Simulation summary

SrTi2HfO6 in #123
functional: AM05
mean density of states in a window of roughly ±0.2 eV centred on EF: 0.454 states/eV per atom

Cu2Sb2Te5 in #164
functional: PBE+D3(BJ)
remark: doubtful
mean density of states in a window of roughly ±0.2 eV centred on EF: 0.626 states/eV per atom

NdRh3C in Pm-3m
functional: PBE
remark: doubtful
mean density of states in a window of roughly ±0.2 eV centred on EF: 4.493 states/eV per atom

CuSnO2 in #107
functional: r2SCAN
mean density of states in a window of roughly ±0.2 eV centred on EF: 0.454 states/eV per atom
mean carrier speed at the Fermi energy: 2.433 10⁵ m/s
spin polarization near EF: -69.14 %

CoIrNiSi6 in #156
functional: r2SCAN
mean density of states in a window of roughly ±0.2 eV centred on EF: 0.225 states/eV per atom

VCo2Al in Fm-3m
functional: LDA
mean density of states in a window of roughly ±0.2 eV centred on EF: 0.568 states/eV per atom
mean carrier speed at the Fermi energy: 2.314 10⁵ m/s
spin polarization near EF: 71.04 %
maximum spin magnetic moment on a single atom: 0.855 μB
lab value: ordered moment = 0.92 μB (for Co)

TaHf4C2N3 in #166
functional: PBEsol
mean density of states in a window of roughly ±0.2 eV centred on EF: 0.283 states/eV per atom

V3As2Se3 in P-62m, +1.5% shear strain between [0001] and [1-100]
functional: LDA
remark: not the ground state
mean density of states in a window of roughly ±0.2 eV centred on EF: 0.830 states/eV per atom
spin polarization near EF: 40.85 %
maximum spin magnetic moment on a single atom: 1.183 μB

TaRhCo2 in #123
functional: PBE
mean density of states in a window of roughly ±0.2 eV centred on EF: 0.803 states/eV per atom
mean carrier speed at the Fermi energy: 3.197 10⁵ m/s

PtHg2 in #123, [110] axis strained uniaxially by -1.5%
functional: vdW-DF2
mean density of states in a window of roughly ±0.2 eV centred on EF: 0.309 states/eV per atom
total energy per atom referenced to zero strain: 0.593 meV atom⁻¹
uniaxial tensile stress (negative in compression): -0.372 GPa

ordered Sn0.375Ge0.625 in #8, [010], [100] shear strain component = +6.75%
functional: RPBE
mean density of states in a window of roughly ±0.2 eV centred on EF: 0.149 states/eV per atom
total energy per atom referenced to zero strain: 10.13 meV atom⁻¹
τ: 1.558 GPa

β-brass (CuZn) in #221
functional: vdW-DF-cx
mean density of states in a window of roughly ±0.2 eV centred on EF: 0.239 states/eV per atom
mean carrier speed at the Fermi energy: 13.10 10⁵ m/s

NiAuSn2 in #164, keeping the PtAuSn2 lattice
functional: PBE
mean density of states in a window of roughly ±0.2 eV centred on EF: 0.550 states/eV per atom
mean carrier speed at the Fermi energy: 6.387 10⁵ m/s

ordered PdGe0.5Si0.5 in #31
functional: r2SCAN
mean density of states in a window of roughly ±0.2 eV centred on EF: 0.288 states/eV per atom

WRuIrPt in #25
functional: PW91
mean density of states in a window of roughly ±0.2 eV centred on EF: 0.863 states/eV per atom
mean carrier speed at the Fermi energy: 3.341 10⁵ m/s

ordered NbTe1.5Se0.5, 2D sheet
functional: PBE
mean density of states in a window of roughly ±0.2 eV centred on EF: 0.767 states/eV per atom

AgCuAl2 in #156
functional: PBE
mean density of states in a window of roughly ±0.2 eV centred on EF: 0.279 states/eV per atom
mean carrier speed at the Fermi energy: 8.579 10⁵ m/s

Li2BC2 in #139
functional: PBE
mean density of states in a window of roughly ±0.2 eV centred on EF: 0.285 states/eV per atom

NbMn2Al in #225
functional: LDA
mean density of states in a window of roughly ±0.2 eV centred on EF: 0.851 states/eV per atom
mean carrier speed at the Fermi energy: 2.244 10⁵ m/s
spin polarization near EF: -83.29 %
maximum spin magnetic moment on a single atom: 1.091 μB

arsenic in #221
functional: rev-vdW-DF2
remark: doubtful
mean density of states in a window of roughly ±0.2 eV centred on EF: 0.419 states/eV per atom

ZrWS4 in #10
functional: GFN1-xTB (tight binding)
remark: doubtful: it relaxed to a cell whose proportions differ from the given one's by over 8%
mean density of states in a window of roughly ±0.2 eV centred on EF: 0.923 states/eV per atom

NbW2Mo in #47
functional: PBE
mean density of states in a window of roughly ±0.2 eV centred on EF: 0.434 states/eV per atom
mean carrier speed at the Fermi energy: 7.497 10⁵ m/s

Ru2Cl3Br3 in Amm2, +0.8% biaxial strain in the (001) plane
functional: PBE
mean density of states in a window of roughly ±0.2 eV centred on EF: 0.796 states/eV per atom

LaCrO2S in #123, keeping the LaTiO2S lattice
functional: RPBE
mean density of states in a window of roughly ±0.2 eV centred on EF: 0.446 states/eV per atom
spin polarization near EF: 91.19 %
maximum spin magnetic moment on a single atom: 2.725 μB